DFT results

Formula & Symmetry & System & lab value & Functional & Result \\
\hline
K-Bi compound KBi & P2_1/c & - & - & r2SCAN+rVV10 & V/N 40.0 Å³ per atom \\
NaFeO2 & I-42d & double counting: following, kelvin: 600 & - & PBEsol+DMFT at 600 K & DMFT magnetic-ion character of the band-edge states (lesser of the two edge values, 0 if there is no gap or a broad band defines it) 49 % \\
BiHgS2Cl & C2/m & - & - & vdW-DF3-opt2 & mass per unit volume 6.33 g/cm3; decomposition energy (negative if stable) 53 meV per atom \\
Mg1 P1 Se3 & R-3 & - & - & PBE & calculated smallest direct gap 2.05 eV \\
Mn4WS8 (manganese tungsten sulfide) & Cm & - & - & r2SCAN & formation energy -0.79 eV per atom \\
As1 Li1 Se1 & P2/c & - & - & r2SCAN & magnetic moment per atom 0.00 μ_B/atom \\
Ag2 Ge1 S3 & Cmc2_1 & - & volume = 22.06 Å³/atom (diffraction) & HSE06 & V/N 22.7 Å³ per atom \\
Fe12ZnN4 (iron zinc nitride) & Im-3 & - & - & r2SCAN & formation energy -0.01 eV per atom \\
SrAgSb (strontium silver antimonide) & P6_3/mmc & spin-unpolarized & - & r2SCAN & incompressibility 47 GPa \\
CaPb4Te5 & R-3m & - & - & r2SCAN+rVV10 & formation energy -0.76 eV per atom \\
Tb-Mg-Ni compound Tb2Mg3Ni2 & Cmmm & - & - & PBE & incompressibility 51 GPa \\
Cl3 Cs2 I6 Ta3 & R-3 & - & - & rev-vdW-DF2 & V/N 39.2 Å³ per atom \\
KInP2 (potassium indium phosphide) & P2_1 & - & - & r2SCAN+rVV10 & V/N 27.9 Å³ per atom \\
Cl1 Gd1 Mo1 O4 & C2/m & - & - & r2SCAN & calculated Eg after Li filling 1.09 eV \\
NaTi2VO6 (sodium titanium vanadium oxide) & C2/m & - & - & r2SCAN+U & magnetic moment per atom 0.00 μ_B/atom \\
Yb2InGe2 (ytterbium indium germanide) & P4/mbm & - & - & r2SCAN & mass per unit volume 8.89 g/cm3; decomposition energy (negative if stable) -31 meV per atom; cohesive energy 3.56 eV per atom; total density of states (TDOS) at EF 0.88 per eV per atom \\
NaNi2O4 (sodium nickel oxide) & P2/m & - & - & r2SCAN & V/N 10.8 Å³ per atom \\
KIn3S4 (potassium indium sulfide) & R-3m & - & - & r2SCAN+rVV10 & mass per unit volume 4.53 g/cm3; decomposition energy (negative if stable) 52 meV per atom; cohesive energy 3.53 eV per atom \\
Sr2MnFeO5 & P4/mmm & - & - & r2SCAN & mass per unit volume 5.35 g/cm3; cohesive energy 5.33 eV per atom; total density of states (TDOS) at EF 0.074 per eV per atom \\
KZn4TlSb4 (potassium zinc thallium antimonide) & Pmc2_1 & - & - & r2SCAN & mass per unit volume 6.07 g/cm3; decomposition energy (negative if stable) 40 meV per atom; cohesive energy 2.07 eV per atom; total density of states (TDOS) at EF 0.34 per eV per atom \\
HgAuSCl & P21/m & - & - & r2SCAN+D3 & V/N 25.5 Å³ per atom \\
LiCoMnF6 (lithium cobalt manganese fluoride) & P4_2nm & - & - & r2SCAN+U & V/N 11.2 Å³ per atom \\
B1 Li1 O6 Si2 & C2/c & - & - & r2SCAN+rVV10 & calculated smallest direct gap 6.57 eV \\
NaOsO3 (sodium osmium oxide) & R-3 & - & NaOsO3 (Pnma): band gap = 0.1 eV (extrapolated to 0 K, by optical conductivity) & r2SCAN+rVV10 & calculated smallest direct gap 1.19 eV \\